[r2SCAN] monoclinic Ag5CuSn2 (Pm, no. 6), (001) in-plane biaxial strain of +0.8%: volume per atom = 18.2 Å^3/atom
[PBEsol] rhombohedral NaCrSe2 (R-3m, no. 166), shear strain of +3% between the [0001] and [1-100] directions: theoretical bandgap energy = 0.73 eV
[HSEsol] orthorhombic Ta2O5 (Cmmm, no. 65), input structure: Cmmm, No. 65: theoretical bandgap energy = 3.48 eV; vs lab value: Ta2O5 (phase not stated): band gap = 4.2 eV (300 K)
[PBEsol] orthorhombic GeV3C3Sn (Pmm2, no. 25), pressure: 6 GPa: longest C–neighbour distance in the first coordination sphere = 2.113 Å, relative volume change = -3.913 %
[rSCAN] hexagonal CaAl2 (P6/mmm, no. 191), relaxed from P-3m1 (remark: doubtful: it includes the strain energy of another functional's geometry): relative energy vs. the P6/mmm polymorph = 0.98 meV atom⁻¹
[PBEsol] orthorhombic CaPbTi2O6 (Pmm2, no. 25), uniaxial [010] strain of -2.25%: volume per atom = 12.7 Å^3/atom
[PBE] rhombohedral Hg2BiCl (R3m, no. 160), pressure: 1 GPa: relative volume change = -5.247 %
[MACE-MPA-0 (machine-learned potential)] tetragonal CaRuO3 (I4/mcm, no. 140): ΔHf = -1.91 eV/atom
[PBEsol] rhombohedral Tl3AsS3 (R3m, no. 160), (11-20) in-plane biaxial strain of -1% (remark: without LO-TO splitting): maximum zone-center phonon frequency (no LO-TO splitting) = 343 cm-1; vs lab value: unstrained Tl3AsS3 (R3m): highest zone-centre phonon = 357 cm⁻¹ (powder, 77 K, infrared absorption)
[MACE-MPA-0 (machine-learned potential)] tetragonal AgGaSeTe (P4/mmm, no. 123) (remark: without LO-TO splitting): maximum zone-center phonon frequency (no LO-TO splitting) = 131 cm-1
[r2SCAN+rVV10] monoclinic Tl2Ga2SbBi3 (Pm, no. 6), (001) in-plane biaxial strain of -3.6%: density of states within about 0.2 eV of the Fermi energy = 0.460 states/eV per atom
[PBEsol] alpha-cristobalite-like CO2 (P4_12_12, no. 92), -3.6% equibiaxial strain in (001), other strain components zero (remark: without LO-TO splitting): maximum zone-center phonon frequency (no LO-TO splitting) = 1271 cm-1; vs lab value: CO2 (alpha-CO2 (cubic), Pa-3): highest zone-centre phonon = 2344 cm⁻¹ (film, 65 K, infrared transmission spectroscopy)
[PBE] ZrTaCN (R3m): unit-cell edge length a = 3.209 Å, cell parameter along the c axis = 15.82 Å, density = 10.53 g/cc, average nearest-neighbor distance = 2.241 Å, min. Zr–1NN distance = 2.290 Å, longest Zr–neighbour distance in the first coordination sphere = 2.340 Å
[LDA] hexagonal Co2IrNiAs2 (P-62m, no. 189): maximum local spin moment = 0.459 μB
[PBEsol] L12 Ni3Fe: unit-cell edge length a = 3.487 Å, density = 9.087 g/cc, average nearest-neighbor distance = 2.465 Å, min. Fe–1NN distance = 2.465 Å, longest Fe–neighbour distance in the first coordination sphere = 2.465 Å; vs lab value: a = 3.54 Å (L1_2)
[CHGNet 0.3.0 (machine-learned potential)] orthorhombic FeNiB2 (Pmn2_1, no. 31), under uniaxial strain of +1.5% in the [100] direction, other dimensions fixed: strain energy = 1.856 meV atom⁻¹, uniaxial stress (+ tensile, − compressive) = 4.452 GPa